First-principles data

LiMnNiGe (space group F-43m)
functional: DFT (PBE)
maximum local moment m$_{max}$: 3.22 μB
J$_s$: 0.00 T
Fermi-level spin polarization magnitude: 0.0 %
ferromagnetic stabilization energy relative to the lowest competing magnetic order: -1.5 meV per magnetic atom

NiIBr (space group P63mc)
functional: r2SCAN+rVV10
maximum local moment m$_{max}$: 1.46 μB
J$_s$: 0.00 T
ferromagnetic stabilization energy relative to the lowest competing magnetic order: -6 meV per magnetic atom

NiGaO(AsO$_4$) (space group #15)
functional: r2SCAN+U
maximum local moment m$_{max}$: 1.70 μB
J$_s$: 0.00 T
ferromagnetic stabilization energy relative to the lowest competing magnetic order: -0.7 meV per magnetic atom

Ni2TeO6 (space group P-31m)
functional: r2SCAN meta-GGA
maximum local moment m$_{max}$: 0.90 μB
J$_s$: 0.00 T
Fermi-level spin polarization magnitude: 0.0 %
ferromagnetic stabilization energy relative to the lowest competing magnetic order: -7 meV per magnetic atom

V3O2F4 (space group P42/mnm)
functional: r2SCAN meta-GGA
maximum local moment m$_{max}$: 1.76 μB
J$_s$: 0.00 T
ferromagnetic stabilization energy relative to the lowest competing magnetic order: -4 meV per magnetic atom

FeCrF$_6$ (space group #148)
functional: r2SCAN meta-GGA
maximum local moment m$_{max}$: 4.01 μB
J$_s$: 0.24 T
ferromagnetic stabilization energy relative to the lowest competing magnetic order: -61.2 meV per magnetic atom

TiVF6 (space group R-3)
functional: r2SCAN+U
maximum local moment m$_{max}$: 2.11 μB
J$_s$: 0.32 T
ferromagnetic stabilization energy relative to the lowest competing magnetic order: 8.5 meV per magnetic atom

GdTiNbN$_4$ (space group #36)
functional: r2SCAN meta-GGA
maximum local moment m$_{max}$: 6.85 μB
J$_s$: 0.00 T
Fermi-level spin polarization magnitude: 0.0 %
ferromagnetic stabilization energy relative to the lowest competing magnetic order: 0.0 meV per magnetic atom

AgCrF$_5$ (space group #47)
functional: r2SCAN+U
maximum local moment m$_{max}$: 2.37 μB
J$_s$: 0.00 T
Fermi-level spin polarization magnitude: 0.0 %
ferromagnetic stabilization energy relative to the lowest competing magnetic order: -46.4 meV per magnetic atom

MnNiSn (space group #216)
functional: r2SCAN+rVV10
maximum local moment m$_{max}$: 3.79 μB
J$_s$: 0.85 T
Fermi-level spin polarization magnitude: 16 %
ferromagnetic stabilization energy relative to the lowest competing magnetic order: 90.2 meV per magnetic atom

TcMnAl$_2$ (space group #225)
functional: DFT (PBE)
maximum local moment m$_{max}$: 2.88 μB
J$_s$: 0.00 T
Fermi-level spin polarization magnitude: 0.0 %
ferromagnetic stabilization energy relative to the lowest competing magnetic order: -20 meV per magnetic atom

MoSiN2 (space group I-42d)
functional: r2SCANh
maximum local moment m$_{max}$: 1.58 μB
J$_s$: 0.00 T

Li$_4$NiN$_2$ (space group #8)
functional: r2SCAN meta-GGA
maximum local moment m$_{max}$: 1.11 μB
J$_s$: 0.29 T
ferromagnetic stabilization energy relative to the lowest competing magnetic order: 4 meV per magnetic atom

K$_2$MnO$_4$ (space group #227)
functional: r2SCAN+U
maximum local moment m$_{max}$: 0.89 μB
J$_s$: 0.10 T
ferromagnetic stabilization energy relative to the lowest competing magnetic order: 7 meV per magnetic atom

LiMnO$_2$ (space group #14)
functional: r2SCAN+U+rVV10
maximum local moment m$_{max}$: 3.30 μB
J$_s$: 0.00 T
ferromagnetic stabilization energy relative to the lowest competing magnetic order: -25.4 meV per magnetic atom
experiment: LiMnO2 (Pmmn): ordered moment 3.69 μB (for Mn, 11 K, neutron powder diffraction)

Cu2Ge2O7 (space group C2/m)
functional: r2SCAN meta-GGA
maximum local moment m$_{max}$: 0.94 μB
J$_s$: 0.00 T

CrTi$_3$O$_8$ (space group #115)
functional: r2SCAN+U
remark: the magnetic order is undecided
maximum local moment m$_{max}$: 1.83 μB
J$_s$: 0.17 T
Fermi-level spin polarization magnitude: 100 %
ferromagnetic stabilization energy relative to the lowest competing magnetic order: 0.0 meV per magnetic atom

TiFeSb (space group #129)
functional: r2SCAN+rVV10
maximum local moment m$_{max}$: 2.37 μB
J$_s$: 0.27 T
Fermi-level spin polarization magnitude: 48 %

PbMnTc$_2$O$_6$ (space group #105)
functional: r2SCAN+U
maximum local moment m$_{max}$: 4.23 μB
J$_s$: 0.00 T
ferromagnetic stabilization energy relative to the lowest competing magnetic order: -170.2 meV per magnetic atom

U$_2$Rh$_2$Sn (space group #127)
functional: DFT (PBE)
maximum local moment m$_{max}$: 1.48 μB
J$_s$: 0.00 T
Fermi-level spin polarization magnitude: 0.0 %
ferromagnetic stabilization energy relative to the lowest competing magnetic order: -7 meV per magnetic atom
experiment: ordered moment 0.5 μB (single crystal, for U, single-crystal neutron diffraction)

KCu(CO$_3$)$_2$ (space group #148)
functional: r2SCAN meta-GGA
remark: the magnetic order is undecided
maximum local moment m$_{max}$: 1.01 μB
J$_s$: 0.20 T
ferromagnetic stabilization energy relative to the lowest competing magnetic order: 0.0 meV per magnetic atom

EuTiBO$_5$ (space group #15)
functional: r2SCAN meta-GGA
remark: the magnetic order is undecided
maximum local moment m$_{max}$: 5.93 μB
J$_s$: 0.83 T
ferromagnetic stabilization energy relative to the lowest competing magnetic order: 1 meV per magnetic atom

filled skutterudite NpFe$_4$P$_{12}$
functional: r2SCAN meta-GGA
maximum local moment m$_{max}$: 3.19 μB
J$_s$: 0.15 T
ferromagnetic stabilization energy relative to the lowest competing magnetic order: 20 meV per magnetic atom
experiment: saturation moment per atom 0.0794 μB (filled skutterudite, single crystal, along [100], 5 K, easy axis, below 1 T)

Co2ZrTl (space group Fm-3m)
functional: r2SCAN meta-GGA
maximum local moment m$_{max}$: 1.51 μB
J$_s$: 0.00 T
Fermi-level spin polarization magnitude: 0.0 %
ferromagnetic stabilization energy relative to the lowest competing magnetic order: -119 meV per magnetic atom